Within r2SCAN, Mg₂CuAs₂ in P3m1, No. 156 is found to have a ΔHf of -0.4 eV/atom.

CsPt in Cmcm, No. 63 was studied in PBE, where its ΔHf equals -0.1 eV/atom.

Within HSE06+D3, ThCuAsO in P4/nmm, No. 129 is found to have a ΔHf of -2.1 eV/atom.

iron dioxide (FeO₂) in P4₂/mnm, No. 136 was studied in r2SCAN+U, where its ΔHf equals -1.3 eV/atom.

Within r2SCAN+rVV10, Sr₂TeF₂ in I4/mmm, No. 139 is found to have a ΔHf of -3.4 eV/atom.

Lu3Ga5O12 in Ia-3d was studied in r2SCAN, where its ΔHf equals -2.8 eV/atom.

Sc5TaN6 in C2/m was studied in r2SCAN, where its ΔHf equals -2.1 eV/atom.

ThCu₂P₂ in P-3m1, No. 164 was studied in r2SCAN, where its ΔHf equals -0.9 eV/atom.

Within r2SCAN+rVV10, BaYI₅ in P2₁/m, No. 11 is found to have a ΔHf of -1.8 eV/atom.

Within r2SCAN, CaFeIrSi₂ in I-4m2, No. 119 (nonmagnetic calculation) is found to have a ΔHf of -0.6 eV/atom.

Within r2SCAN, LaThPbSb in Pmm2, No. 25 is found to have a ΔHf of -1.0 eV/atom.

Chevrel-phase ErMo₆Se₈ was studied in r2SCAN, where its ΔHf equals -0.8 eV/atom.

iridium monosilicide (IrSi) in P6₃/mmc, No. 194 was studied in PBE, where its ΔHf equals -0.5 eV/atom. As measured, IrSi (Pnma) has a formation enthalpy of -127.6 kJ/mol (powder, high-temperature mixing calorimetry).

copper aluminum sulfide (CuAlS₂) in P-4m2, No. 115 was studied in HSE06+D3, where its ΔHf equals -1.0 eV/atom.

Within r2SCAN+D4, ZnPoO₃ in R3c, No. 161 is found to have a ΔHf of -1.3 eV/atom.

Within r2SCAN, Pb2HgF6 in Immm is found to have a ΔHf of -2.2 eV/atom.

Within r2SCAN, Be4Al5B11O28 in P2 is found to have a ΔHf of -2.8 eV/atom.

Within r2SCAN, SrRu₃C in Pm-3m, No. 221 is found to have a ΔHf of 0.4 eV/atom.

KPbZrF7 in Cmcm was studied in r2SCAN, where its ΔHf equals -3.4 eV/atom.

Lu₃AcIr₄ in P4/mmm, No. 123 was studied in r2SCAN, where its ΔHf equals -0.8 eV/atom.

NaCl-type lutetium monotelluride was studied in PBE, where its ΔHf equals -1.0 eV/atom.

AcPd in Cmcm was studied in r2SCAN+rVV10, where its ΔHf equals -0.8 eV/atom.

Within r2SCAN, SmNiBi2 in P4/nmm is found to have a ΔHf of -0.6 eV/atom.

K₃BrCl₂ in I4/mmm, No. 139 was studied in r2SCAN+rVV10, where its ΔHf equals -2.2 eV/atom.